Compound	Symmetry	Case	Theory	Remark	E_form [eV/atom]	lab value
LaO2	P42/mnm	-	WC	doubtful: a missing or small moment may come from starting with too little spin, or none	-2.6	-
tetragonal TaPt6Sn	P4/mmm	-	TM	-	-0.6	-
hexagonal Ba4Rh2AuZn	P-6m2	-	HSE06	doubtful: it includes the strain energy of another functional's geometry	-0.4	-
trigonal V2PdCuS4	P312	-	r2SCAN	-	-0.8	-
trigonal Al3NP2	P3m1	-	PBEsol	-	-0.6	-
Hf3Pt2NiSi3	P3m1	-	PET-OMat-S (machine-learned potential)	-	-0.9	-
monoclinic TaPt4Se10	C2/m	-	MACE-MPA-0 (machine-learned potential)	doubtful: it includes the strain energy of another functional's geometry	-0.4	-
Cs2CuAuI6	I4/mmm	-	PBEsol	-	-0.9	-
rhombohedral InGaAl3Sb5	R3m	R3m ordering, 21% unlike pairs	PET-MAD-S 1.6 (machine-learned potential)	-	-0.2	-
cubic Au7Pb	Fm-3m	-	PET-OMat-S (machine-learned potential)	-	0.0	-
tetragonal Pb2SnS2Te	I4/mmm	-	SCAN	doubtful: it includes the strain energy of another functional's geometry	-0.4	-
monoclinic Nb2Ni2Zn3	C2/m	-	MACE-MPA-0 (machine-learned potential)	-	-0.2	-
tetragonal TiMnCo4Sn2	P4/nmm	-	LDA	doubtful: it includes the strain energy of another functional's geometry	-0.2	-
monoclinic C2H6Cl2SO	P2_1	-	PBEsol	doubtful: it includes the strain energy of another functional's geometry	-0.3	-
monoclinic ZrV2Te4	C2/m	-	PBEsol	not the ground state	-0.5	-
orthorhombic MnAl	Imma	moments aligned ferromagnetically	HSE06	doubtful: it includes the strain energy of another functional's geometry	0.1	MnAl (phase not stated): formation enthalpy -43.4 kJ/mol, or -0.225 eV/atom
tetragonal Pb2MnNSb	P4/mmm	-	PET-OMat-S (machine-learned potential)	not the ground state	0.2	-
orthorhombic Fe7Ni	Pmmm	-	PET-OMat-S (machine-learned potential)	-	0.0	-
hexagonal NbSe	P-6m2	-	HSE06	doubtful: it includes the strain energy of another functional's geometry	-0.7	-
tetragonal Mo4Fe	I4/m	-	BLYP	doubtful: it includes the strain energy of another functional's geometry	0.1	-
CdBe2S3	Cc	-	PBEsol	-	-0.9	-
Heusler TiCo2Al	Fm-3m	-	MACE-MPA-0 (machine-learned potential)	-	-0.6	formation enthalpy -220 kJ/mol (powder, 298 K, high-temperature direct synthesis calorimetry)
W2NiPt	I4/mmm	-	MACE-MPA-0 (machine-learned potential)	-	-0.1	-
tetragonal Ti3Ir	P4/mmm	-	r2SCAN+D3(BJ)-ATM	-	-0.6	-
monoclinic InBiSi2O7	C2	-	PBEsol	-	-2.2	-
wolframite-type ScNbO4	P2/c	-	r2SCAN	-	-3.4	-
Ca8Pd	Fm-3m	-	LDA	-	-0.2	-
rhombohedral Ag2Au5	R-3m	-	AM05	-	0.0	-
hexagonal TeSe	P6_3mc	-	r2SCAN-L	-	0.3	-
trigonal InB2P2Sb	P3m1	-	RPA@r2SCAN	-	0.2	-
tetragonal HfCuSiP	P4/nmm	-	MACE-MPA-0 (machine-learned potential)	-	-0.7	-
tetragonal CuInSb	I4mm	-	HSE06	-	0.1	-